compound, symmetry, case, functional, remark, result, experiment
MgCr2O4, Fd-3m, -, r²SCAN+rVV10, -, cohesive energy (Ec) 5.64 eV/atom, -
villiaumite (NaF), -, -, B3LYP, without LO-TO splitting, highest optical phonon frequency at Γ 238 cm^-1, highest zone-centre phonon = 250.5 cm⁻¹
orthorhombic LaGaO3, Pnma, r2SCAN-optimized structure, r²SCAN0, -, calculated Eg^dir 6.76 eV, band gap = 4.4 eV (orthorhombic perovskite)
beta-UO3, -, -, "r²SCAN+rVV10, corrected for spin-orbit coupling", it relaxed far from the starting structure, calculated Eg^dir 1.48 eV, band gap = 2.17 eV (experimental value quoted from Idriss)
L21 Pd2HfGa, -, -, HSE06, -, total magnetic moment per atom 0.06 μB per atom, -
α-SnSe, -, -, r²SCAN+D4, -, formation enthalpy -0.48 eV/atom, "formation enthalpy = -21.5 kcal/mol, or -0.466 eV/atom (298 K)"
Fe2Mo3O8, P63mc, -, AM05, in its own antiferromagnetic order, total magnetic moment per atom 0.00 μB per atom, -
face-centered cubic Rh, -, -, revPBE+D3, -, C33 467 GPa; C44 218 GPa; C66 218 GPa, "C44 = 184 GPa (fcc, 300 K)"
Hf2InC MAX phase, P63/mmc, -, r2SCAN, -, cell volume per atom 17.6 Å³ per atom, -
Ti5Ge3, P63/mcm, -, BLYP, -, formation enthalpy -0.55 eV/atom, "formation enthalpy = -558.4 kJ/mol (powder, 298 K, Knudsen effusion mass spectrometry)"
Ga2SnGeS6, Fdd2, -, optB88-vdW, -, formation enthalpy -0.55 eV/atom, -
rock-salt UN, -, -, PBE+D3, -, cell volume per atom 14.1 Å³ per atom, volume = 14.62 Å³/atom (diffraction)
CoS2, Pa-3, -, PBE, -, lattice constant a 5.507 Å, a = 5.535 Å
linnaeite (Co3S4), -, -, r²SCAN0, -, m_spin(Co) 2.54 μB, -
CeTe3, Cmcm, -, revTPSS, -, longitudinal sound speed 3.04 km s⁻¹; vT 1.80 km s⁻¹; θD 180 K, -
Li2WO4, R-3, -, "PET-MAD (a learned potential that was trained on r²SCAN), at its own relaxed structure and not DFT's", -, formation enthalpy -2.43 eV/atom, formation enthalpy = -1603 kJ/mol
ZrPd, Cmcm, -, revTPSS, -, lattice constant a 3.224 Å; b 10.347 Å; cell length c 4.446 Å, -
helvite (Be3Mn4Si3O12S), -, -, r2SCAN, -, isotropic shear modulus 46.3 GPa; Young's modulus (isotropic average) 123 GPa; polycrystalline Poisson's ratio ν 0.329; C11 169 GPa; C12 95.7 GPa; C13 95.7 GPa, -
tetragonal TlSe, -, -, r²SCAN0, -, lattice constant a 8.132 Å; cell length c 7.040 Å, "a = 8.03, c = 7.014 Å"
alamosite (PbSiO3), -, -, "PET-OMat (a learned potential that was trained on PBE), at its own relaxed structure and not DFT's", -, cell volume per atom 15.7 Å³ per atom, volume = 14.79 Å³/atom (diffraction)
AuCu3-type LaPd3, -, -, PBEsol, -, lattice constant a 4.150 Å, a = 4.233 Å (ordered Cu3Au type)
Ba2Cu3O4Cl2, I4/mmm, -, HSE06+D3, -, calculated Eg^dir 3.27 eV, -
TlPbI3, Cmcm, -, PBE, -, formation enthalpy -0.67 eV/atom, -
B1 AgCl, -, -, r²SCAN+D3, -, calculated electronic band gap 1.48 eV, band gap = 3.0 eV
Zn3In2S6, P3m1, -, optB88-vdW, -, formation enthalpy -0.70 eV/atom, -
pyrite-type SiAs2, -, -, RPBE, -, formation enthalpy 0.12 eV/atom, "SiAs2 (Pbam): formation enthalpy = -11.1 kJ/mol (298 K, direct synthesis drop calorimetry)"
CdCl2, R-3m, -, B3LYP, it relaxed far from the starting structure, calculated electronic band gap 5.36 eV, "band gap = 6.4 eV (single crystal, near-normal-incidence reflectance)"
2H-SnS2, -, at the r2SCAN+D4 geometry, r2SCAN, "of the electrons alone, at long wavelengths", index of refraction 2.57; n_max − n_min 0.486, "refractive index = 2.16 (along c), size of the birefringence = 0.69 (CdI2 type, single crystal, at 690 nm)"
tetragonal BaO2, I4/mmm, -, r²SCANh, -, static k value 13.4, "static permittivity = 10.7 (298 K, at 2 MHz)"
KSb, P21/c, -, PBE, -, formation enthalpy -0.44 eV/atom, "formation enthalpy = -83 kJ/mol, or -0.43 eV/atom (298 K, thermochemical tables)"
PdPb2, I4/mcm, -, optB86b-vdW, -, formation enthalpy -0.19 eV/atom, -
monoclinic WO3, P21/c, -, PBE+D3, D3 may have made this false, cell volume per atom 14.1 Å³ per atom, volume = 13.22 Å³/atom (diffraction)